In experiments on BN (F-43m) at ambient pressure, the volume is 5.91 Å³/atom (diffraction).
Task: estimate the r2SCAN+rVV10 result for r-BN (at a pressure of 4.5 GPa).
Answer: volume per atom 8.1 A^3/atom

Task: estimate the PET-OMat-S (machine-learned potential) result for LuScCu2Si2 (space group P-6m2).
Answer: volume per atom 16.7 A^3/atom

Task: estimate the GGA-PBEsol result for tetragonal MnFe$_3$In$_4$ (space group P4/mmm).
Answer: volume per atom 15.8 A^3/atom

Task: estimate the r2SCAN meta-GGA result for tetragonal BeCdGe$_2$As$_4$ (space group I$\bar{4}$).
Answer: volume per atom 22.5 A^3/atom

Task: estimate the WC result for Cd2Sn2STe3 (space group P4/mmm).
Answer: volume per atom 27.6 A^3/atom

Q: What does r2SCAN meta-GGA give for tetragonal Cu$_2$HgSiSe$_4$ (space group I$\bar{4}$2m)?
A: The volume per atom is 22.5 A^3/atom.

Task: estimate the CHGNet 0.3.0+D3(BJ) (machine-learned potential) result for hexagonal CHBr$_3$ (space group P6$_3$) (at a pressure of 8 GPa).
Answer: volume per atom 17.1 A^3/atom

Q: What does r2SCAN meta-GGA give for CdNi5 (space group Cmmm) (remark: doubtful)?
A: The volume per atom is 11.9 A^3/atom.